Calculated properties

optB86b-vdW predicts that wulfenite (PbMoO4) (I41/a) has a cell volume per atom of 15.0 Å^3/atom. When it is measured, the volume is 14.88 Å³/atom (diffraction).

revPBE gives thulium(III) phosphate (I41/amd) a bulk modulus B of 129 GPa. Experimentally, it has a bulk modulus of 135 GPa (zircon, high-pressure powder XRD).

PBE0 gives TmFeO3 (Pnma) (remark: of the electrons alone, at long wavelengths) a RI of 2.21 and a linear birefringence of 0.0566.

LAK predicts that Cs2AgSbCl6 double perovskite (Fm-3m) has a cell volume per atom of 31.5 Å^3/atom. Experiment gives it a volume of 30.32 Å³/atom (213 K, diffraction).